{"compound": "Y₂Ni₃TiGe₄", "space_group": "P4̄m2", "system": "palladium-for-nickel substitution (8-fold site), 1 out of 12", "method": "vdW-DF2", "density of states within about 0.4 eV of the Fermi level [states/eV per atom]": 0.529}
{"compound": "VSn2Se6", "space_group": "R-3", "system": "sheet, 1 layer", "method": "PBEsol+DMFT", "remark": "not the ground state", "largest lasting moment of a d shell in the paramagnet [μB]": 0.585, "largest instantaneous moment of a d shell [μB]": 1.879, "mass enhancement of the quasiparticles": 1.365}
{"compound": "ordered Hg₀.₄Zn₀.₆Se", "space_group": "Cm", "system": "cadmium-for-zinc substitution (site 1 of 3), 1 out of 9", "method": "PET-OMat-S (machine-learned potential)", "substitution energy [eV]": 0.10}
{"compound": "Sr₂PdIn₂Sn₄(101)", "space_group": "I4/mmm", "system": "film thickness 22.7 Å", "method": "HSE06 hybrid DFT", "remark": "doubtful: it includes the strain energy of another functional's geometry", "surface energy [J/m2]": 0.48}
{"compound": "SbAsP₆", "space_group": "Pm", "method": "HSE06+D3(BJ)", "calculated band gap [eV]": 0.00}
{"compound": "Sr₁₂Ag₃Pt", "space_group": "R3̄", "method": "MACE-MPA-0 (machine-learned potential)", "volume [Å³/atom]": 46.0}
{"compound": "In₂Ga₃P₄As", "space_group": "Cm", "system": "neutral phosphorus vacancy (next to 2 Ga and 2 In), supercell size: 30 atoms, reference: pure elements", "method": "r2SCAN meta-GGA", "formation energy [eV]": 3.25}
{"compound": "MgCd₄S₃Te₂", "space_group": "I4̄m2", "method": "r2SCAN meta-GGA", "calculated smallest direct gap [eV]": 1.365}
{"compound": "CaIr₂Sn₂(110)", "space_group": "P4/nmm", "system": "film thickness 4.4 Å", "method": "r2SCAN meta-GGA", "mean distance to the nearest neighbour [Å]": 2.670, "distance between the film's outermost nuclei [Å]": 3.660, "shortest distance between two atoms [Å]": 2.442}
{"compound": "FeGeOS(010)", "space_group": "P2₁2₁2₁", "system": "film thickness 7.2 Å", "method": "r2SCAN meta-GGA", "net magnetic moment [μB/atom]": 0.65}
{"compound": "PdAuIn₂(110)", "space_group": "Fm3̄m", "system": "film thickness 11.7 Å", "method": "r2SCAN meta-GGA", "mean distance to the nearest neighbour [Å]": 2.818, "distance between the film's outermost nuclei [Å]": 10.00, "shortest distance between two atoms [Å]": 2.735}
{"compound": "Zr₃NO", "space_group": "R3̄", "system": "neutral nitrogen vacancy, calculated in a cell of 30 atoms", "method": "DFT (PBEsol)", "density of states within about 0.4 eV of the Fermi level [states/eV per atom]": 0.465}
{"compound": "WMo₃CrC₅", "space_group": "Amm2", "method": "HSE06 hybrid DFT", "density of states within about 0.4 eV of the Fermi level [states/eV per atom]": 0.162}
{"compound": "ZrTi2Nb2N5", "space_group": "I4mm", "system": "As substituting for N (next to 5 Ti and 1 Zr), 1 in 25", "method": "optPBE-vdW", "remark": "doubtful: it includes the strain energy of another functional's geometry", "substitution energy [eV]": 4.16}
{"compound": "TiMo2RuN4", "space_group": "P-3m1", "system": "(11-20) surface, 7.1 Å film", "method": "HSE06 hybrid DFT", "calculated band gap [eV]": 0.00}
{"compound": "In₂Al₅As₆Sb", "space_group": "R3m", "method": "SCAN+rVV10", "remark": "doubtful: it includes the strain energy of another functional's geometry", "formation energy [eV/atom]": -0.41}
{"compound": "Ti₅C₄N", "space_group": "R3̄m", "system": "chlorine-for-carbon substitution (site 2 of 2), 1 out of 16", "method": "HSE06 hybrid DFT", "density of states within about 0.4 eV of the Fermi level [states/eV per atom]": 0.202}
{"compound": "TaAg₃Pt", "space_group": "Cm", "method": "r2SCAN meta-GGA", "density of states within about 0.4 eV of the Fermi level [states/eV per atom]": 0.384, "shear modulus (Hill average) [GPa]": 55.12, "Young's modulus (Hill average) [GPa]": 147.7, "Poisson's ratio (Hill average)": 0.340, "longitudinal speed of sound in a polycrystal [km/s]": 4.046, "transverse speed of sound in a polycrystal [km/s]": 1.992}
{"compound": "Ta4NbW", "space_group": "P4/mmm", "system": "(101) surface, 9.3 Å film", "method": "HSE06 hybrid DFT", "density of states within about 0.2 eV of the Fermi level [states/eV per atom]": 0.824}
{"compound": "Co₂CdSi", "space_group": "Cmmm", "method": "SevenNet-0 (machine-learned potential)", "elastic constant C44 [GPa]": 44.49, "Poisson's ratio (Hill average)": 0.361, "longitudinal speed of sound in a polycrystal [km/s]": 5.635, "transverse speed of sound in a polycrystal [km/s]": 2.624, "elastic Debye temperature [K]": 374.2}
{"compound": "Y₂ScAg(110)", "space_group": "P4/mmm", "system": "film thickness 4.9 Å", "method": "HSE06 hybrid DFT", "density of states within about 0.2 eV of the Fermi level [states/eV per atom]": 0.848}
{"compound": "α-PbO2", "space_group": "Pbcn", "system": "Be substituting for Pb, 1 in 8", "method": "PBEsol+SOC", "remark": "doubtful", "net spin moment of the cell [μB]": 0.008, "largest spin moment on one atom [μB]": 0.017}
{"compound": "ordered AlP₀.₄Sb₀.₆(112̄0)", "space_group": "R3m", "system": "film thickness 6.2 Å", "method": "HSE06 hybrid DFT", "mean distance to the nearest neighbour [Å]": 2.468, "distance between the film's outermost nuclei [Å]": 4.944, "shortest distance between two atoms [Å]": 2.318}
{"compound": "ordered Hf₁.₅Zr₀.₅N", "space_group": "C2/m", "system": "fluorine-for-nitrogen substitution (next to 4 Hf and 2 Zr), 1 out of 12", "method": "SOGGA", "density of states within about 0.4 eV of the Fermi level [states/eV per atom]": 0.658}
{"compound": "AgTlSnF₆", "space_group": "P312", "method": "HSE06 hybrid DFT", "calculated widest gap near the Fermi level [eV]": 4.544, "calculated gap between filled and empty levels [eV]": 4.544}
{"compound": "B2 CoGa", "system": "germanium-for-cobalt substitution, 1 out of 16", "method": "r2SCAN meta-GGA", "lattice constant a [Å]": 2.884, "mean distance from the doped site to its 8 nearest neighbours [Å]": 2.635}
{"compound": "ScNbO₄", "space_group": "C2/m", "method": "HISS+SOC", "calculated smallest direct gap [eV]": 6.205, "hole mass (harmonic mean over directions) [m_e]": 5.475, "experiment": "ScNbO4 (monoclinic wolframite-type, P2/c): band gap = 4.8 eV (powder, UV-vis diffuse reflectance)"}
{"compound": "BaHfP₂", "space_group": "C2/m", "method": "vdW-DF3-opt1", "density of states within about 0.4 eV of the Fermi level [states/eV per atom]": 0.217}
{"compound": "Ni3Si4", "space_group": "P-1", "system": "neutral Ni vacancy (10-fold site), 35-atom cell", "method": "mBEEF", "density of states within about 0.4 eV of the Fermi level [states/eV per atom]": 0.321}
{"compound": "Ba₅ZnIn₂", "system": "(010) surface slab, ~7 Å thick, indexed on the ordered crystal's axes", "method": "DFT (PBEsol)", "lattice constant a [Å]": 5.895, "lattice constant b [Å]": 7.452, "mean distance to the nearest neighbour [Å]": 3.488, "height between the outermost atoms [Å]": 6.282}
{"compound": "defect antifluorite Li₆CoO₄", "system": "manganese-for-lithium substitution (site 2 of 2), 4.17% Mn doping", "method": "TASK", "remark": "doubtful", "calculated widest gap near the Fermi level [eV]": 0.527}
{"compound": "TiSn₃S₈", "space_group": "P2/m", "system": "ultrathin sheet, layer number N = 1", "method": "rev-vdW-DF2", "calculated smallest direct gap [eV]": 0.936}